Computed values

- Na$_2$PdSe$_2$ in No. 36: r2SCAN meta-GGA V/N 22.5 A^3/atom
- AlNaSiTe$_4$ in No. 82: r2SCAN+rVV10 V/N 32.9 A^3/atom
- AgSbS2 in Fdd2: r2SCAN+rVV10 V/N 21.6 A^3/atom; vs measured: AgSbS2 (C2/c): volume 23.17 Å³/atom (diffraction)
- Cs$_4$F$_4$HgTe in No. 2: rev-vdW-DF2 V/N 29.9 A^3/atom
- AgBPt$_2$ in No. 187: r2SCAN meta-GGA V/N 13.9 A^3/atom
- antifluorite dipotassium oxide: r2SCAN+rVV10 V/N 21.1 A^3/atom; vs measured: volume 22.22 Å³/atom (diffraction)
- Li$_4$MgSb in No. 191: GGA-PBEsol V/N 18.3 A^3/atom
- La2Rh3 in Cmce: r2SCAN meta-GGA V/N 21.3 A^3/atom
- YGaTeO6 in P312: HSE06 hybrid DFT V/N 12.2 A^3/atom
- CsAgCl2 in P4/nmm: r2SCAN+rVV10 V/N 30.5 A^3/atom; vs measured: CsAgCl2 (Cmcm): volume 29.84 Å³/atom (diffraction)
- Ca$_3$In$_2$N$_4$ in No. 58: r2SCAN meta-GGA V/N 15.4 A^3/atom
- H$_3$HfIr in No. 63: r2SCAN meta-GGA V/N 8.7 A^3/atom
- Tl2HfSnSe4 in C2/c: r2SCAN+rVV10 V/N 27.4 A^3/atom
- GaPd$_2$Y in No. 225: r2SCAN meta-GGA V/N 17.8 A^3/atom
- IrSbSc in No. 216: r2SCAN meta-GGA V/N 20.9 A^3/atom
- BaHPbTl in No. 156: HSE06 hybrid DFT V/N 28.5 A^3/atom
- CuScTe$_2$ in No. 9: HSE06 hybrid DFT V/N 26.6 A^3/atom
- AuGeTh in No. 156: r2SCAN meta-GGA V/N 23.0 A^3/atom
- ClNa$_3$S in No. 186: r2SCAN+rVV10 V/N 25.8 A^3/atom
- Cl$_2$Li$_6$O$_4$Si in No. 216: r2SCAN+rVV10 V/N 12.1 A^3/atom
- LiTaO2 in P63/mmc: HSE06 hybrid DFT V/N 9.4 A^3/atom
- MoS3 in P-1: r2SCAN+rVV10 V/N 21.0 A^3/atom
- Be$_2$GeLi$_4$Si in No. 187: r2SCAN meta-GGA V/N 14.1 A^3/atom
- Tl3SbTe3 in R3m: r2SCAN+rVV10 V/N 35.4 A^3/atom